First-principles data

When tetragonal LiBeP (No. 129) is calculated with PET-OMat-S (machine-learned potential), the elastic constant C44 is 42.62 GPa, the Poisson's ratio (Hill average) is 0.192, the longitudinal speed of sound in a polycrystal is 7.741 km/s, the transverse speed of sound in a polycrystal is 4.778 km/s and the elastic Debye temperature is 667.4 K.

When YPbPTe (P4/mmm) is calculated with PBE (remark: without LO-TO splitting), the top optical phonon is 164 cm-1.

We ran PET-OMat-S (machine-learned potential) on tetragonal FePdNi6 (No. 123) (+3% (001) biaxial strain) and found that its energy relative to the unstrained cell is 13.17 meV/atom and its mean in-plane stress, positive in tension is 5.617 GPa.

When rhombohedral ScAlO3 (No. 161) is calculated with PBEsol, the hole mass (harmonic mean over directions) is 1.062 m_e.

When CuPt-ordered Ga2PAs (No. 160) is calculated with GFN1-xTB (tight binding), the volume is 23.2 Å³/atom.

We ran MACE-MPA-0 (machine-learned potential) on monoclinic VTaC2 (No. 10) and found that its shear modulus (Hill average) is 182.9 GPa, its Young's modulus (Hill average) is 457.1 GPa, its Poisson's ratio (Hill average) is 0.250, its longitudinal speed of sound in a polycrystal is 7.257 km/s, its transverse speed of sound in a polycrystal is 4.191 km/s and its elastic Debye temperature is 638.7 K.

When tetragonal Ba2SnPbO6 (No. 123) (-2% (100) biaxial strain) is calculated with PBEsol, the lattice constant c is 8.242 Å, the density is 8.020 g/cm³, the mean distance to the nearest neighbour is 2.219 Å, the shortest distance from Ba to its first shell of neighbours is 2.884 Å, the longest distance from Ba to its first shell of neighbours is 2.988 Å and the strain normal to the (100) plane is 1.184 %.

We ran MS2 on trigonal MgCdZn8O10 (No. 156) (ε_[1-100] = +2%, uniaxial) and found that its mean electron mass is 0.16 m_e.

When half-Heusler TiCoSb (F-43m) (+1.2% uniaxial strain along [110]) is calculated with LDA, the volume is 16.2 Å³/atom.

When rhombohedral InAl2GaS6 (No. 146) (ε_biax = +3.6% in the (11-20) plane, all other strains zero) is calculated with HSE06@PBE, the theoretical smallest direct gap is 2.237 eV.

We ran PBEsol on rhombohedral NaInSe2 (No. 166) (ε_[1-100] = +1.2%, uniaxial) and found that its mean transverse strain is -0.323 %.

When trigonal HfRu3Nb2N6 (No. 156) is calculated with PBEsol, the volume is 10.3 Å³/atom.

When KNbS3 (R3m) (-0.75% uniaxial strain along [0001]) is calculated with PBE, the mean transverse strain is 0.172 %.

As measured, ZnS (zincblende, F-43m) has a formation enthalpy of -206 kJ/mol (298.15 K). We ran r²SCAN on 4H-ZnS (starting from P63mc structure 2) and found that its energy of formation is -0.98 eV/atom.

We ran r²SCAN on a sheet of Ge2PBr (+1.2% in-plane biaxial strain) and found that its ionization energy is 5.69 eV.

When monoclinic YSc2In3N6 (No. 5) is calculated with PBE, the theoretical smallest direct gap is 1.735 eV.

We ran PBE+U on orthorhombic KFeBO3 (No. 19) and found that its net moment is 0.00 μB/atom.

We ran PBE on trigonal ZnAl2 (No. 164) (-1% (0001) biaxial strain) (remark: doubtful: the k-mesh, or the interpolation on it, may be too coarse) and found that its volume is 15.8 Å³/atom.

When Li3Cd (Fm-3m) is calculated with revPBE, the bulk modulus is 21 GPa.

We ran SevenNet-l3i5 (machine-learned potential) on trigonal Cd4Hg4Te7Se (No. 156) (ε_biax = +2.4% in the (10-10) plane, all other strains zero) and found that its energy relative to the unstrained cell is 9.722 meV/atom and its mean in-plane stress, positive in tension is 1.712 GPa.

We ran PBEsol on tetragonal NaCsClI (No. 123) and found that its volume is 42.7 Å³/atom.

We ran PBE on a sheet of TaMoSe4 and found that its density of states within about 0.2 eV of the Fermi level is 0.578 states/eV per atom.

Experiment gives MgAg3 (Pm-3m) a volume of 17.34 Å³/atom (diffraction). We ran SevenNet-0 (machine-learned potential) on L12 MgAg3 (No. 221) and found that its volume is 18.2 Å³/atom.

When Ba2AgSb (Fm-3m) (+3.38% shear strain between [110] and [001]) is calculated with r²SCAN (remark: doubtful: the k-points may have missed a band edge, or a crossing of bands), the theoretical smallest direct gap is 0.750 eV.